Computed values

rhombohedral Y2Sr3Sb4 in R3 by DFT (r2SCAN) -> V/N 33.4 Å³ per atom
monoclinic V3InO8 in C2 by r²SCAN+U -> V/N 12.7 Å³ per atom
monoclinic Sc2Ni2Te5 in C2/m by r²SCAN+rVV10 -> V/N 26.0 Å³ per atom
monoclinic disilicon tritelluride (Si2Te3) in C2/c by rev-vdW-DF2 -> V/N 32.0 Å³ per atom
trigonal BiIn2Au in P-3m1 by r²SCAN+rVV10 -> V/N 26.1 Å³ per atom
tetragonal CuPd2IrMn2 in P-4m2 by DFT (r2SCAN) -> V/N 13.9 Å³ per atom
orthorhombic Cu2BaO3 in Pnma by r²SCAN+U -> V/N 13.8 Å³ per atom
L12 PtFe3 by DFT (r2SCAN) -> V/N 13.1 Å³ per atom [experimental value: volume = 12.97 Å³/atom (diffraction)]
Ga3ZrO6 in P21/c by DFT (r2SCAN) -> V/N 11.4 Å³ per atom
triclinic WV2O7 in P-1 by r²SCAN+U+rVV10 -> V/N 12.2 Å³ per atom
rhombohedral CaSi3S2 in R-3m by DFT (r2SCAN) -> V/N 22.0 Å³ per atom
triclinic RuZrO4 in P-1 by DFT (r2SCAN) -> V/N 11.0 Å³ per atom
monoclinic Mg3LaN3 in Pc by r²SCAN+rVV10 -> V/N 13.9 Å³ per atom
monoclinic Fe6Ni5SiO16 in P2/m by DFT (r2SCAN) -> V/N 10.0 Å³ per atom
trigonal Mg3O2S in P3 by r²SCAN+rVV10 -> V/N 12.2 Å³ per atom
Fe2GaVO6 in P21/m by r²SCAN+U -> V/N 11.0 Å³ per atom
Na2NiH6 in Fm-3m by DFT (r2SCAN) -> V/N 9.6 Å³ per atom
Mg2InC in P21/m by DFT (r2SCAN) -> V/N 20.1 Å³ per atom
monoclinic Al2CuPN4 in Pc by DFT (r2SCAN) -> V/N 10.0 Å³ per atom
Ir2O3 in Imma by DFT (r2SCAN) -> V/N 11.2 Å³ per atom
MnFe3 in Pm-3m by DFT (r2SCAN) -> V/N 11.8 Å³ per atom
SrZnSb3 in C2/m by DFT (r2SCAN) -> V/N 29.2 Å³ per atom
monoclinic Al4GeO8 in P2_1/c by hybrid DFT (HSE06) -> V/N 8.6 Å³ per atom
tetragonal Pd8CoSe8 in P-4 by DFT (r2SCAN) -> V/N 19.7 Å³ per atom